{"formula": "Ti2Co3Zn", "sg": "No. 166", "xc": "WC", "formation energy [eV per atom]": -0.26}
{"formula": "MgTiCuGa", "sg": "No. 47", "xc": "PBEsol", "density of states within about 0.2 eV of the Fermi level [states/eV per atom]": 0.586, "mean Fermi velocity [10⁵ m/s]": 3.828, "shear modulus (Hill average) [GPa]": 43.71, "Young's modulus (Hill average) [GPa]": 114.7, "Poisson's ratio (Hill average)": 0.312, "longitudinal speed of sound in a polycrystal [km/s]": 5.350}
{"formula": "Y3ScO6", "sg": "No. 146", "case": "+0.8% uniaxial strain along [0001]", "xc": "AK13", "remark": "doubtful", "mean electron effective mass [electron masses]": 2.16}
{"formula": "SrLaAu4Sn4", "sg": "P4mm", "xc": "BLYP", "formation energy [eV per atom]": -0.50}
{"formula": "ordered Sr0.5Ca0.5Sn0.5Ge0.5Se2", "sg": "No. 10", "xc": "r2SCAN+rVV10", "volume [Å³ per atom]": 26.8}
{"formula": "RaCaScSbO6", "sg": "No. 216", "xc": "r²SCAN", "remark": "doubtful", "hole mass (harmonic mean over directions) [m_e]": 1.269}
{"formula": "X2 phase Y2SiO5", "case": "+1.5% biaxial strain in the (010) plane, other dimensions held", "xc": "PBEsol", "theoretical smallest direct gap [eV]": 4.713, "measured": "unstrained Y2SiO5 (C2/c): optical gap = 6.69 eV (8 K)"}
{"formula": "O", "sg": "No. 139", "xc": "HSE12", "theoretical band gap [eV]": 0.00}
{"formula": "RbPrO2", "sg": "No. 166", "xc": "SevenNet-0 (machine-learned potential)", "volume [Å³ per atom]": 19.6}
{"formula": "CoNi5S8", "sg": "No. 216", "xc": "r²SCAN", "density of states within about 0.4 eV of the Fermi level [states/eV per atom]": 0.544}
{"formula": "Al6AsP5", "sg": "Cm", "xc": "LDA", "theoretical smallest direct gap [eV]": 1.676}
{"formula": "Na2CaHfTe4", "sg": "No. 10", "case": "-1% biaxial strain in the (010) plane", "xc": "DD-PBE0", "theoretical smallest direct gap [eV]": 0.996}
{"formula": "ordered TiTa0.5Nb0.5Co6", "sg": "No. 123", "case": "-0.8% uniaxial strain along [100]", "xc": "PBEsol", "volume [Å³ per atom]": 11.2}
{"formula": "Pt4Au3", "sg": "No. 146", "case": "on the lattice of Pt4Cu3", "xc": "r²SCAN", "mean distance to the nearest neighbour [Å]": 2.658, "mean distance from the Au site to its 12 nearest neighbours [Å]": 2.702}
{"formula": "SrCa4Bi2O2", "sg": "No. 25", "xc": "HSE06", "theoretical smallest direct gap [eV]": 1.193}
{"formula": "ZnSb2Te", "sg": "No. 160", "xc": "PET-OMAD-S+D3(BJ) (machine-learned potential)", "formation energy [eV per atom]": -0.04}
{"formula": "Ag3LaAs2", "sg": "No. 164", "xc": "PET-MAD-S 1.6 (machine-learned potential)", "formation energy [eV per atom]": -0.55}
{"formula": "ordered Sr0.5Ca0.5Ni2F6", "sg": "No. 12", "case": "-1% biaxial strain in the (001) plane", "xc": "HSE06", "theoretical band gap [eV]": 6.34}
{"formula": "C8H21NO4S", "sg": "No. 2", "xc": "HISS+SOC", "theoretical smallest direct gap [eV]": 8.681}
{"formula": "ScGaInYN4", "sg": "Pm", "xc": "AK13", "mean electronic relative permittivity": 5.866, "long-wavelength refractive index (mean over directions)": 2.422}
{"formula": "Ag3PS4", "sg": "No. 31", "case": "-3.6% uniaxial strain along [010]", "xc": "r²SCAN", "remark": "doubtful", "hole mass (harmonic mean over directions) [m_e]": 0.828}
{"formula": "CaPtAl2", "sg": "No. 63", "xc": "PET-OMat-S (machine-learned potential)", "remark": "without LO-TO splitting", "highest zone-center phonon frequency [cm⁻¹]": 323}
{"formula": "As5P", "case": "sheet, +1.5% biaxial strain in its plane", "xc": "MACE-MPA-0 (machine-learned potential)", "remark": "without LO-TO splitting", "highest zone-center phonon frequency [cm⁻¹]": 289}
{"formula": "ordered Ge0.75Si0.25", "sg": "No. 11", "case": "-1% biaxial strain in the (001) plane", "xc": "Tersoff (force field)", "energy relative to the unstrained cell [meV/atom]": 2.587, "mean in-plane stress, positive in tension [GPa]": -1.893}
{"formula": "Au2In3Sb2", "sg": "No. 42", "case": "at 6 GPa", "xc": "PBEsol", "volume [Å³ per atom]": 21.1}
{"formula": "YCuS2", "sg": "No. 12", "xc": "PBEsol", "theoretical smallest direct gap [eV]": 1.332}
{"formula": "Pb2ScBiO6", "sg": "R-3", "case": "-0.75% uniaxial strain along [0001]", "xc": "LDA", "theoretical band gap [eV]": 1.44}
{"formula": "V4AlSn", "sg": "No. 97", "case": "on the lattice of Ta4AlSn", "xc": "r²SCAN", "bulk modulus [GPa]": 58}
{"formula": "ICl3", "sg": "P-1", "xc": "HSE06+D3", "lattice constant a [Å]": 5.609, "lattice constant b [Å]": 5.989, "lattice constant c [Å]": 8.545, "density [g/cm³]": 2.891, "mean distance to the nearest neighbour [Å]": 2.436, "measured": "a = 5.48 Å (X-ray diffraction, on the paper's own axes), density = 3.2 g/cm³"}
{"formula": "In6S7", "sg": "P21/m", "case": "+1.6% uniaxial strain along [010]", "xc": "r²SCAN", "lattice constant a [Å]": 9.142, "lattice constant b [Å]": 3.971, "lattice constant c [Å]": 17.27, "density [g/cm³]": 4.948, "mean distance to the nearest neighbour [Å]": 2.603, "shortest distance from In to its first shell of neighbours [Å]": 2.520, "measured": "In6S7 (P21/m): a = 9.09, b = 3.887 Å (crystal structure determination, on the paper's own axes)"}
{"formula": "Ag7Al3", "sg": "C2/m", "xc": "PBEsol", "remark": "doubtful: the k-mesh, or the interpolation on it, may be too coarse", "density of states within about 0.2 eV of the Fermi level [states/eV per atom]": 0.237}
{"formula": "Pd2CuGa", "sg": "P4/mmm", "case": "+0.8% biaxial strain in the (001) plane", "xc": "PBEsol", "lowest optical phonon at the zone centre (negative if imaginary) [cm⁻¹]": 110.1}